Simulation summary

According to MACE-MPA-0 (machine-learned potential), AsGaIn2Sb2 [Imm2, orthorhombic] has an elastic Debye temperature of 201.1 K.
At the DFT (PBEsol) level, AlInN3Y [P3m1, trigonal] shows an elastic Debye temperature of 558.5 K.
At the PET-OMat-S (machine-learned potential) level, CuPt-ordered Ga0.5Al0.5As shows an elastic Debye temperature of 348.1 K.
At the DFT (PBEsol) level, bcc Fe shows an elastic Debye temperature of 524.1 K. As measured, it has a Debye temperature of 453 K (calorimetric, heat capacity Debye fit).
At the PET-OMAD-S+D3(BJ) (machine-learned potential) level, Al3AsP2 [Imm2, orthorhombic] shows an elastic Debye temperature of 445.8 K.
At the DFT (PBEsol) level, MoN2Ti [P4/mmm, tetragonal] shows an elastic Debye temperature of 670.8 K.
According to DFT (PBE), AuHgNa [P-6m2, hexagonal] has an elastic Debye temperature of 114.1 K.
At the optB88-vdW level, BInPSb [R3m, rhombohedral] (at 3 GPa) shows an elastic Debye temperature of 343.2 K.
At the DFT (PBEsol) level, La2PbZrO6 [R-3] shows an elastic Debye temperature of 334.3 K.
At the DFT-LDA level, ω-Zr [P6/mmm] shows an elastic Debye temperature of 297.8 K. In the lab, it shows a Debye temperature of 306.1 K (polycrystal, from elastic constants, from ultrasonic speeds at about 7-11 GPa).
According to DFT (PBE), TiRu [Pm-3m] (on the lattice of ZrRu) has an elastic Debye temperature of 370.4 K.
At the PET-OMat-S (machine-learned potential) level, ordered Sn2.5Ge0.5C2 [Imm2, orthorhombic] shows an elastic Debye temperature of 385.3 K.
According to DFT (PBE), beta-GaHO2 [Pmn21, orthorhombic] has an elastic Debye temperature of 659.8 K.
According to DFT (PBEsol), Al2GaN3 [I4/mmm, tetragonal] has an elastic Debye temperature of 972.3 K.
According to DFT (PBEsol), ordered AlAs0.75Sb0.25 [Amm2, orthorhombic] (on the lattice of Ga4As3Sb) has an elastic Debye temperature of 348.5 K.
At the MACE-MPA-0+D3(BJ) (machine-learned potential) level, In2Al2PSb3 [Pmm2] shows an elastic Debye temperature of 230.4 K.
According to DFT-LDA, GaLuO3 [R3c, rhombohedral] has an elastic Debye temperature of 428.4 K.
According to PET-OMat-S (machine-learned potential), Ge7Si5 [C2, monoclinic] has an elastic Debye temperature of 395.8 K.
According to MACE-MPA-0 (machine-learned potential), MoFeNi2 [Pmmm] has an elastic Debye temperature of 443.5 K.
At the PET-OMat-S+D3(BJ) (machine-learned potential) level, AlGa5Sb6 [Cm, monoclinic] shows an elastic Debye temperature of 256.4 K.
According to DFT (PBEsol), Sc2AlN3 [Immm] has an elastic Debye temperature of 924.1 K.
At the DFT-LDA level, C2GePb [P-4m2, tetragonal] shows an elastic Debye temperature of 445.1 K.
According to MACE-MPA-0+D3(BJ) (machine-learned potential), Al2As5B2Ga [Imm2, orthorhombic] has an elastic Debye temperature of 365.6 K.
At the DFT (PBEsol) level, C3Si [P-4m2, tetragonal] shows an elastic Debye temperature of 1455 K.